{"compound": "lithium gallium germanide (LiGa2Ge)", "space_group": "P4/mmm", "method": "DFT (PBEsol)", "volume [Å³ per atom]": 16.4}
{"compound": "calcium lead tin telluride (CaPb2SnTe4)", "space_group": "P2/m", "system": "uniaxial strain ε = -1.2% along [001]", "method": "PET-OMat-S (machine-learned potential)", "volume [Å³ per atom]": 34.2}
{"compound": "platinum silicide (Pt3Si)", "space_group": "Pm-3m", "method": "r²SCAN+rVV10", "volume [Å³ per atom]": 14.5}
{"compound": "B2 MnZn", "lab value": "volume = 14.47 Å³/atom (diffraction)", "method": "DFT-LDA", "volume [Å³ per atom]": 12.1}